Simulation summary

Formula	Symmetry	System	Theory	Remark	Result	experiment
AgCdY10	Pmmm	-	hybrid DFT (HSE06)	-	density of states within about 0.4 eV of the Fermi level 1.224 states/eV per atom	-
Ag4TeF2	I4/mmm	-	DFT-LDA	-	energy of formation -0.3 eV per atom	-
Bi2Cd2Sr	P-3m1	-	DFT-LDA	without LO-TO splitting	top optical phonon 126 cm⁻¹	-
Te2Se	P6_3mc	uniaxially strained by +3% along [0001]	TASK	-	computed band gap 1.1 eV	-
CdPb7Te8	R3m	-	MACE-MPA-0 (machine-learned potential)	-	volume 46 Å³ per atom	-
C2N4O4S3	C2/c	-2% biaxial strain in the (001) plane	HSE06+D3	-	computed band gap 2.7 eV	-
nickel tantalate	P4_2/mnm	-	rMGGAC	-	largest spin moment on one atom 1.731 μB	ordered moment = 1.6 μB (for Ni, 1.5 K, neutron powder diffraction)
Fe6HfGe6	P6/mmm	under biaxial strain of -2.4% in the (10-10) plane, other dimensions fixed	PET-OMat-S (machine-learned potential)	-	energy relative to the unstrained cell 14.40 meV/atom; mean in-plane stress, positive in tension -7.489 GPa	-
Nb5ZrC4	P3m1	-	DFT-LDA	-	density of states within about 0.2 eV of the Fermi level 0.604 states/eV per atom	-
Zn3Hg3S4Se2	P3m1	uniaxially strained by -0.75% along [11-20]	hybrid DFT (HSE06)	-	lattice constant a 4.064 Å; lattice constant c 20.18 Å; density 6.269 g/cm³; mean distance to the nearest neighbour 2.455 Å; shortest distance from Zn to its first shell of neighbours 2.335 Å; longest distance from Zn to its first shell of neighbours 2.481 Å	-
SnCuSb2	I-42d	3 GPa	BEEF-vdW	-	volume 30 Å³ per atom	-
TiCu2Sr2Se5	C2/m	-	DFT (r2SCAN)	-	lattice constant a 13.42 Å; lattice constant b 3.991 Å; lattice constant c 9.539 Å; density 5.392 g/cm³; mean distance to the nearest neighbour 2.549 Å; β of the conventional cell 116.1 °	-